Calculated properties

DFT-PBE gives Ho$_2$Mn$_6$Fe$_{11}$ (#166) a formation energy of 0.01 eV per atom.
optB86b-vdW gives B1 ScN a density of states within about 0.2 eV of the Fermi level of 0.023 states/eV per atom, a shear modulus (Hill average) of 164.4 GPa, a Young's modulus (Hill average) of 390.9 GPa, an elastic constant C11 of 422.5 GPa, an elastic constant C12 of 103.3 GPa and an elastic constant C44 of 167.6 GPa.
rev-vdW-DF2 gives CoNi3Ge2Si2 (Pm) (remark: doubtful: it includes the strain energy of another functional's geometry) a formation energy of -0.41 eV per atom.
DFT-PBEsol predicts that BiCuSeO (#129) (ε$_{biax}$ = -3% in the (110) plane) (remark: doubtful: the gap is so narrow that the bands may be inverted) has a mean electron effective mass of 0.16 electron masses.
WC gives Mn2Te3 (R-3c) (-1.6% biaxial strain in the (0001) plane) a density of states within about 0.2 eV of the Fermi level of 0.737 states/eV per atom and a largest spin moment on one atom of 2.624 μB.
DFT (LDA) predicts that NaCl-type ZrAs has a bulk modulus of 136 GPa.
PET-OMat-S (machine-learned potential) predicts that Be$_4$AgZn (#216) has a formation energy of -0.01 eV per atom.
DFT-PBEsol predicts that V$_2$CN (#164) (ferromagnetically ordered) has a lattice constant a of 2.775 Å, a lattice constant c of 10.49 Å, a density of 6.073 g/cm³ and a mean distance to the nearest neighbour of 2.067 Å.
DFT-PBEsol gives GeSiO$_4$ (#4) (ε$_{biax}$ = +0.8% in the (001) plane) an energy relative to the unstrained cell of -0.025 meV/atom and a mean in-plane stress, positive in tension of 0.358 GPa.
EAM (force field) predicts that Ni$_3$Au$_3$Al$_2$ (#160) (under 20 GPa pressure) has a volume of 12.9 Å³ per atom.
HSE06@PBE predicts that wurtzite CdS (#186) has a calculated band gap of 1.97 eV. In experiments on it, the band gap is 2.4 eV (bulk).
DFT-HSE06 gives In$_5$P$_2$As$_3$ (#44) (ε$_{biax}$ = +0.75% in the (010) plane) a calculated smallest direct gap of 0.645 eV. As measured, In5P2As3 (alloy, F-43m) has a band gap of 0.79 eV (film, 77 K, photoluminescence).
DFT (LDA) predicts that TiVO$_4$ (#31) has a density of states within about 0.4 eV of the Fermi level of 0.380 states/eV per atom, a spin polarisation near the Fermi level of 70.21 % and a largest spin moment on one atom of 0.740 μB.
SevenNet-0 (machine-learned potential) predicts that ScIrSi$_3$ (#107) has a lowest optical phonon at the zone centre (negative if imaginary) of 78.90 cm⁻¹.
DFT-PBEsol predicts that AgCuSn$_2$ (#51) has a volume of 20.4 Å³ per atom.
DFT-HSE06 predicts that an atomically thin sheet of SnGeBi$_4$Te$_8$ has an ionization potential of 5.15 eV.